PBE predicts that AlYO₃ (space group #167) has a computed direct band gap of 5.178 eV.

GFN1-xTB (tight binding) predicts that ordered Ge₀.₅Si₂.₅N₄ (space group #6) (+0.75% biaxial strain in the (001) plane) has a total energy per atom referenced to zero strain of 1.292 meV per atom and an average in-plane stress (tensile positive) of 2.370 GPa.

PBE gives zinc-blende Si₀.₅Ge₀.₅ (space group #216) (-1.2% biaxial strain in the (110) plane) a mean atomic volume of 21.7 Å^3/atom.

PBEsol predicts that B1 ZrN has a heat of formation of -1.97 eV atom⁻¹. In experiments on it, the formation enthalpy is -87 kcal/mol, or -1.89 eV/atom (298 K).

PBEsol gives NbHf₂TiO₈ (space group #65) (+2.4% biaxial strain in the (001) plane, other dimensions held) a net magnetic moment μ of 0.08 Bohr magnetons per atom.

LDA gives BaTiO3 (space group Amm2) a computed direct band gap of 2.744 eV. Experiment gives BaTiO3 (P4mm) a smallest direct gap of 3.05 eV (298 K, optical absorption).

PBE gives NiAs-type CuSn a mean atomic volume of 19.4 Å^3/atom. Experimentally, it has a volume of 19.33 Å³/atom (diffraction).

revPBE predicts that C15 Zn₂Mg (space group #227) (-1% biaxial strain in the (001) plane) has a D(E) averaged from about 0.2 eV below to about 0.2 eV above EF of 0.232 states/eV per atom.

GW (G0W0@LDA) predicts that TiSrO₃ (space group #38) (+1.5% uniaxial strain along [001]) has a computed band gap of 3.83 eV. In experiments on unstrained TiSrO3 (Pm-3m), the band gap is 3.2 eV (powder, photoelectrochemical photocurrent spectrum).

rigid-ion Morse (force field) gives ordered Ge₀.₅Si₀.₅O₂ (space group #65) (remark: without LO-TO splitting) a maximum zone-center phonon frequency (no LO-TO splitting) of 1003 1/cm.

HSE06@PBE gives a freestanding sheet of SnSSe (+2.25% uniaxial strain in its plane, at right angles to a shortest lattice vector) a computed band gap of 1.36 eV.

PBEsol gives ordered Sr₀.₅Ca₀.₅F₂ (space group #166) (+3% biaxial strain in the (0001) plane, other dimensions held) a lowest zone-centre optic mode frequency (negative when imaginary) of 106.6 1/cm.